First-principles data

Li₃TcN₃ (P2₁/c)
functional: hybrid DFT (HSE06)
calculated band gap: 2.30 eV

SrCo2(AsO4)2 (I41cd)
functional: r²SCAN+U
energy of formation: -1.84 eV/atom

BaZn11 (I41/amd), (101) surface
functional: DFT (r2SCAN)
surface energy: 1.02 J/m2

Y₃Ru (Pnma)
functional: DFT (r2SCAN)
net moment: 0.00 μB/atom

BaSi(PO₄)₂ (C2/m)
functional: an estimate of Ce³⁺'s light (r²SCAN+U ΔSCF and a learned potential's force constants)
estimated Stokes shift of Ce³⁺: 0.05 eV
estimated width of each of Ce³⁺'s two emission bands at 300 K: 96 meV

HgIn₃ (P6₃/mmc)
functional: r²SCAN+rVV10
net moment: 0.00 μB/atom

Eu₃Ge₅ (P6̄2m), (101̄0) surface
functional: DFT (r2SCAN)
remark: on the EuGe side of (10−10), N next to Eu, H to Eu and Ge
barrier to splitting adsorbed NH3 in r2SCAN: 0.91 eV
transition-state energy for splitting NH3 in r2SCAN: -0.093 eV

Bi₁₄Mo₅O₃₆ (C2), interstitial gallium atom
functional: r²SCAN, against HSE06's band edges
defect's deepest level, from the nearer band edge: 1.14 eV

CaPr₂Te₄ (I4̄2d)
functional: r²SCAN+rVV10
shear modulus: 27 GPa
Young's modulus: 69 GPa

HoTh₂Si₂ (P4/mbm)
functional: DFT (r2SCAN)
remark: 4f moments left out
net moment: 0.00 μB/atom

Ca₃CoC₄ (C2/m), (311) surface, nonmagnetic calculation
functional: DFT (r2SCAN)
work function: 2.45 eV

InAsS₄ (I4̄)
functional: HSE06+D3
net moment: 0.00 μB/atom

Na₂GeSe₃ (P2₁/c)
functional: derived from HSE06, and from the study of self-trapping (r²SCAN, with the carrier's self-interaction removed), with any spin-orbit correction
calculated band gap, with any spin-orbit shift, less the depth of the self-trapped hole's level: 2.06 eV

L12 HfPt3 (Pm-3m), (111) surface, slab: large
functional: DFT (r2SCAN)
adsorption energy of CO by r2SCAN: -1.794 eV

Li₃Y₅S₈ (R3̄m)
functional: r²SCAN+rVV10
shear modulus: 45 GPa
Young's modulus: 110 GPa

BaLa2O2 (I4/mmm)
functional: r²SCAN, for its lowest face
surface energy: 0.39 J/m²
work function: 2.95 eV

La16Ga15AlO48 (R-3)
functional: hybrid DFT (HSE06)
energy of formation: -2.83 eV/atom

CaNd₅Mg₃ (P6₃/mcm), (101̄0) surface
functional: DFT (r2SCAN)
surface energy: 0.80 J/m2

AgZnInSe₃ (Cm)
functional: DD-r²SCANH with spin-orbit coupling
calculated band gap: 1.08 eV

GdCrO3 (Pnma)
functional: r²SCAN+U+rVV10
remark: the magnetic order is undecided
net moment: 0.00 μB/atom

MgCu24Al7 (Imm2)
functional: DFT (r2SCAN)
bulk modulus: 146 GPa

Al54PN53 (R3)
functional: DFT (r2SCAN)
net moment: 0.00 μB/atom

CrTiVTe₄ (Cm)
functional: DFT (r2SCAN)
largest atomic moment: 3.41 μB
magnetisation: 0.46 T
size of the spin polarisation at Fermi level: 99 %
lead of parallel spins over the best other order: 12 meV per magnetic atom

SrV₄O₉ (P4/n), element: O, face: (1 0 0)
functional: r²SCAN+U
energy of a vacancy of O in a face: 3.41 eV